Calculated properties

Formula, Symmetry, System, Method, Remark, Result, experimental value
Ru2IrNi, Pmm2, +1.5% uniaxial strain along [100], AM05, -, calculated bandgap 0.00 eV, -
MoCr3O8, P2/m, -1.6% uniaxial strain along [001], PBEsol, -, lattice parameter a 4.558 Å; b-axis lattice constant 2.885 Å; unit-cell parameter c 8.879 Å; calculated density 5.405 g/cm3; average distance from each atom to its closest neighbor 1.889 Å; shortest Mo–neighbor distance in the first coordination shell 1.897 Å, -
tantalum disulfide, -, 2D sheet, RPBE, -, DOS near EF (about ±0.2 eV) 0.772 states/eV per atom, -
AuIn2Sn2, C2/c, +3.6% uniaxial strain along [001], PET-OMat-S (machine-learned potential), -, volume 26.1 Å^3/atom, -
Ag2Cu3NiSn2, Pm, -3% biaxial strain in the (100) plane, PBE, -, DOS near EF (about ±0.2 eV) 0.354 states/eV per atom; average of the two in-plane principal stresses (tension taken as positive) -2.640 GPa, -
CaC2-type strontium carbide, -, -1.5% uniaxial strain along [110], PBE, -, volume 19.0 Å^3/atom, unstrained SrC2 (I4/mmm): volume 19.09 Å³/atom (diffraction)
Fe3RhN, Pm-3m, -, LDA, -, lattice parameter a 3.713 Å; calculated density 9.227 g/cm3; average distance from each atom to its closest neighbor 2.010 Å; shortest Rh–neighbor distance in the first coordination shell 2.626 Å; longest Rh bond length in the first coordination shell 2.626 Å, -
Fe3IrPt3Ni5, Pmmm, -, WC, -, DOS near EF (about ±0.4 eV) 1.029 states/eV per atom; spin polarization P close to the Fermi level -36.57 %; maximum local spin moment 2.968 μB, -
potassium germanium iodide, R3m, -, PET-OMat-S (machine-learned potential), without LO-TO splitting, ω_max(Γ) 150 cm-1, -
Sc3C2I, P-3m1, -, GW (G₀W₀@LDA), -, calculated smallest valence-to-conduction band gap at the same k-point 1.184 eV, -
Ag3CuCl2Br2, R-3m, at 3 GPa, GFN1-xTB (tight binding), -, volume 20.9 Å^3/atom, -
InGa2ScN4, P-42m, -, PBEsol, -, volume 13.0 Å^3/atom, -
SnSe2O6, Pa-3, -, AM05, -, volume 15.9 Å^3/atom, -
Ba3CaN2O, P4/mmm, -, r2SCAN, doubtful: it includes the strain energy of another functional's geometry, formation energy per atom -1.09 eV per atom, -
ordered PbS0.5Se0.5, R-3m, on the lattice of Hg2SSe, PBE, -, average distance from each atom to its closest neighbor 2.827 Å; mean distance between the lead site and the 6 closest atoms 2.847 Å, -
A15 trichromium silicide, -, at 8 GPa, SCAN, -, volume 10.8 Å^3/atom, Cr3Si (Pm-3n) at ambient pressure: volume 11.81 Å³/atom (diffraction)
yttria, P-3m1, on the lattice of La2O3, GW (G₀W₀@PBE), -, calculated bandgap 4.82 eV, unstrained Y2O3 (Ia-3): band gap 5.6 eV (approximate value)
wurtzite cadmium selenide, -, -, PBE, -, lowest zone-center optical phonon frequency (negative if imaginary) 34.66 cm-1, -
MnP-type nickel monosilicide, Pnma, at 2 GPa, PBE, -, DOS near EF (about ±0.2 eV) 0.273 states/eV per atom, -
InTe, Fm-3m, -3.6% biaxial strain in the (001) plane, PET-OMat-S (machine-learned potential), -, volume 29.9 Å^3/atom, unstrained InTe (Fm-3m): volume 29.22 Å³/atom (diffraction)
AlBN2, P3m1, +1.2% uniaxial strain along [0001], mBJ, -, calculated bandgap 5.49 eV, -
Sr3NbTi2O9, P4/mmm, -4.5% biaxial strain in the (001) plane, MACE-MPA-0 (machine-learned potential), -, volume 12.0 Å^3/atom, -
GaAlO3, Cm, -3% biaxial strain in the (010) plane, PBE, -, volume 9.9 Å^3/atom, -
ordered GeS0.25Se0.75, Pm, -, rev-vdW-DF2, -, volume 23.0 Å^3/atom, -
AuAg7InSn, Pm, -, MACE-MPA-0 (machine-learned potential), -, formation energy per atom 0.03 eV per atom, -
Fe7Ni, C2/m, +0.8% uniaxial strain along [100], PBE, -, DOS near EF (about ±0.2 eV) 0.883 states/eV per atom; spin polarization P close to the Fermi level -2.88 %; maximum local spin moment 2.530 μB; strain energy 0.476 meV atom⁻¹; axial stress under uniaxial loading (tensile positive) 1.983 GPa, -
tantalum nickel sulfide, Cmcm, -, PBE+D3(BJ), -, volume 18.9 Å^3/atom, -
Li2Pb2Mg2O5, P-3m1, -, MACE-MPA-0 (machine-learned potential), -, GH 44.31 GPa; isotropic Young's modulus in the Voigt–Reuss–Hill (VRH) scheme 116.0 GPa; single-crystal elastic constant C11 147.7 GPa; single-crystal elastic constant C12 78.91 GPa; single-crystal elastic constant C13 64.84 GPa; single-crystal elastic constant C33 201.1 GPa, -
ordered Sn0.3Ge0.6Si0.1, R3m, -1% biaxial strain in the (0001) plane, GFN1-xTB (tight binding), -, volume 26.1 Å^3/atom, -
WHfS3Te, P3m1, -, r²SCAN+rVV10, -, DOS near EF (about ±0.2 eV) 0.403 states/eV per atom, -
Hf3Co3GeSi2, P-6, on the lattice of Ti3Co3GeSi2, rVV10, -, DOS near EF (about ±0.2 eV) 0.639 states/eV per atom, -
HfZr2S6, P-3m1, -3% biaxial strain in the (0001) plane, PET-OMat-S+D3(BJ) (machine-learned potential), -, volume 18.6 Å^3/atom, -